First-principles data

Sn4Pb2STe5 (P3m1), -3% uniaxial strain along [11-20] | MACE-MPA-0 (machine-learned potential) | volume 32.1 Å3/atom
rhombohedral lanthanum yttrium oxide (R-3) | HSE06 | volume 16.0 Å3/atom
orthorhombic HfFeH (Pmma) | PBEsol | volume 10.8 Å3/atom
cubic TiMnIrGe (F-43m) | MACE-MPA-0+D3(BJ) (machine-learned potential) | volume 13.4 Å3/atom
monoclinic LiBi4Nb3O14 (C2/c) | PBEsol | volume 13.4 Å3/atom; vs experimental value: volume = 13.56 Å³/atom (293 K, diffraction)
tetragonal Sr2Zr2N5 (P4/mmm) | MACE-MPA-0 (machine-learned potential) | volume 16.6 Å3/atom
La3FeO6 (Cmc21) | PET-OMat-S (machine-learned potential) | volume 16.1 Å3/atom
LaSc3As4Se4 (Pm), +2.25% biaxial strain in the (010) plane | r2SCAN | volume 22.1 Å3/atom
D019 Fe3Ga (P63/mmc), -1% [0001] uniaxial strain | PBEsol | volume 11.5 Å3/atom; vs experimental value: unstrained Fe3Ga (Pm-3m): volume = 12.67 Å³/atom (diffraction)
orthorhombic RaSr2PdO5 (Immm) | PET-MAD-S 1.6 (machine-learned potential) | volume 15.6 Å3/atom
rhombohedral Fe6InSi (R-3m) | PET-OMat-S (machine-learned potential) | volume 12.2 Å3/atom
MgHg3Se3Te (Amm2) | PBEsol | volume 29.7 Å3/atom
tetragonal PdIn2Br4Cl2 (I4/mmm) | HSE06 | volume 29.8 Å3/atom
tetragonal Cr5W2 (I4/mmm) | r2SCAN | volume 12.7 Å3/atom
rutile-type palladium(II) fluoride | WC | volume 13.4 Å3/atom; vs experimental value: volume = 13.87 Å³/atom (diffraction)
hexagonal Co6TiSi4 (P-6m2), 2 GPa | CHGNet 0.3.0 (machine-learned potential) | volume 11.6 Å3/atom